At the OFR2 level, tetragonal YHfAl (space group P4/nmm) shows a volume per atom of 24.0 Å^3/atom.
At the TM level, tetragonal CaMgAg₄Se₈ (space group I4̄) shows a volume per atom of 22.6 Å^3/atom.
At the HSE06 level, tetragonal SrCr₂C₂ (space group I4/mmm) (-1% biaxial strain in the (001) plane) (remark: doubtful) shows a volume per atom of 14.6 Å^3/atom.
According to PBEsol, triclinic Ge₄TeSeS₄ (space group P1) has a volume per atom of 32.2 Å^3/atom.
At the PBEsol level, MgAgAs (space group P4/nmm) shows a volume per atom of 18.6 Å^3/atom. When MgAgAs (F-43m) is measured, the volume is 20.25 Å³/atom (diffraction).
At the PET-OMat-S (machine-learned potential) level, tetragonal SrZrAg₂ (space group P4/mmm) shows a volume per atom of 24.7 Å^3/atom.
According to rev-vdW-DF2, tetragonal MgB₂GeN₄ (space group I4̄2m) (-1.2% uniaxial strain along [100]) has a volume per atom of 8.6 Å^3/atom.
According to PBEsol, rhombohedral B₇NAs₆ (space group R3) has a volume per atom of 12.2 Å^3/atom.
At the PET-OMAD-S (machine-learned potential) level, tetragonal ordered Hg₀.₈Cd₀.₂S (space group I4̄m2) shows a volume per atom of 25.2 Å^3/atom.
At the PBEsol level, WMo (space group Cmmm) shows a volume per atom of 15.5 Å^3/atom.
According to PBEsol, AlB2-type NbB2 (space group P6/mmm) (-0.8% biaxial strain in the (10-10) plane) has a volume per atom of 9.0 Å^3/atom.
At the rVV10 level, monoclinic CoAsO₄ (space group C2/m) (-2.4% biaxial strain in the (100) plane) shows a volume per atom of 10.4 Å^3/atom.
According to PBEsol, orthorhombic ordered Ga₀.₇₅Al₀.₂₅Sb (space group Amm2) (+2.4% uniaxial strain along [001]) has a volume per atom of 28.9 Å^3/atom.
According to r²SCAN, orthorhombic ordered GaAs₀.₅P₀.₅ (space group Cmmm) has a volume per atom of 22.6 Å^3/atom.
At the PET-OMat-S+D3(BJ) (machine-learned potential) level, rock-salt burnt lime (+3% uniaxial strain along [110]) shows a volume per atom of 14.0 Å^3/atom. As measured, unstrained CaO (Fm-3m) has a volume of 13.92 Å³/atom (298 K, diffraction).
According to r²SCAN, MoP2 (space group C2/m) has a volume per atom of 14.6 Å^3/atom.
At the SevenNet-l3i5 (machine-learned potential) level, Ba3SrAu2O4I2 (space group Cm) shows a volume per atom of 28.5 Å^3/atom.
At the rVV10 level, trigonal ZrW₂S₂Se₄ (space group P3̄m1) shows a volume per atom of 21.7 Å^3/atom.
According to PBEsol, tetragonal Sc₂HfNbGe₂ (space group P4̄m2) has a volume per atom of 19.2 Å^3/atom.
At the PET-OMat-S (machine-learned potential) level, rhombohedral CSi₁₃ (space group R3m) shows a volume per atom of 19.0 Å^3/atom.
At the HSE06+D3 level, orthorhombic trifluorosilane (space group Cmc2₁) (at 4.5 GPa) shows a volume per atom of 11.2 Å^3/atom.
According to WC, cubic Mg₆In₂N (space group Fm3̄m) has a volume per atom of 19.4 Å^3/atom.
At the PBEsol level, Ga3Al2Sb5 (space group Imm2) shows a volume per atom of 28.8 Å^3/atom.
According to PET-OMat-S (machine-learned potential), tetragonal SrAg₂S₂ (space group I4₁/amd) (+2% uniaxial strain along [110]) has a volume per atom of 24.7 Å^3/atom.